DFT results

We ran r²SCAN on the (11-20) face of Ti3N2 (R-3c, No. 167) and found that its work function φ is 3.36 eV.
In the lab, Sr2CaWO6 (P21/c) shows a volume of 13.84 Å³/atom (293 K, diffraction). We ran r²SCAN on Sr2CaWO6 (Pmmn) and found that its volume is 14.2 A^3/atom.
We ran r²SCAN on BiCu3S4 (I-42m, No. 121) and found that its heat of formation is -0.29 eV per atom.
We ran r²SCAN+rVV10 on Cu16Mg8Sn7RuTe32 (I-42m) and found that its heat of formation is -0.33 eV per atom.
We ran r²SCAN on a dilute solid solution of rhenium in GaTi8N4 (I4/m, No. 87) and found that its Re solution energy E_sol is -0.84 eV, its rhenium solution energy E_sol at saturation is -0.26 eV and its ΔV per Re atom is -3.2 Å³.
When Zr12Fe11Si12 (Pm, No. 6) (spin polarization neglected) is calculated with r²SCAN, the heat of formation is -0.60 eV per atom.
We ran HSE06+D3 on MgSnAsP (I2_12_12_1, No. 24) and found that its calculated direct gap E_g^dir is 1.91 eV, its bandgap calculated with spin–orbit coupling (SOC) is 1.85 eV, its ρ is 4.11 g/cm^3 and its energy above the convex hull of competing phases is 40 meV/atom.
When Zr2PbN (P6_3/mmc, No. 194) is calculated with r²SCAN, the shear modulus is 61 GPa and the modulus of elasticity in tension is 160 GPa.
We ran r²SCAN on Zn3(BO3)2 (P-1, No. 2) and found that its equilibrium crystal shape (ECS) elongation is 1.34, its flatness of the crystal's equilibrium form is 1.43, its area fraction of the dominant facet family in the Wulff shape is 39 %, its mean surface energy of the equilibrium morphology is 0.73 J m-2, its nanoparticle formation energy (size 5 nm) is -2.006 eV per atom and its sphericity of the equilibrium crystal shape is 0.84.
When BaCdO2 (P3121) is calculated with r²SCAN, the heat of formation is -1.99 eV per atom.
When Ca3Ti2O7 (Cmc2_1, No. 36) is calculated with the study of doping limits (r²SCAN, against HSE06's band edges), the CBM energy minus n-type Fermi-level pinning energy is -0.85 eV and the Fermi-level limit for hole doping, measured upward from the top of the valence band is 1.49 eV.
When Cu2HgGeTeSe3 (Cm, No. 8) is calculated with the study of doping limits (r²SCAN+rVV10, against HSE06's band edges), the CBM energy minus n-type Fermi-level pinning energy is -0.05 eV, the Fermi-level limit for hole doping, measured upward from the top of the valence band is -0.06 eV and the lower of the n-type and p-type doping limits is -0.06 eV.
We ran HSE on Nd5Ga3 (I4/mcm, No. 140) (remark: 4f levels left out) and found that its calculated band gap E_g is 0.00 eV.
When the (221) face of Li2PtSb (F-43m, No. 216) is calculated with r²SCAN+rVV10, the surface energy γ is 0.89 J m-2.
We ran the study of a molecule's splitting in DFT (r²SCAN, on a path from the gas that only a learned potential relaxed) on the (112) face of MnFePd6 (P4/mmm, No. 123) (remark: on (112)) and found that its r2SCAN H2(g) dissociative chemisorption barrier is 0 eV.
We ran r²SCAN on the (001) face of MgZr2Cu (P4/mmm, No. 123) (slab: large) and found that its E_ad of F using r²SCAN is -2.893 eV.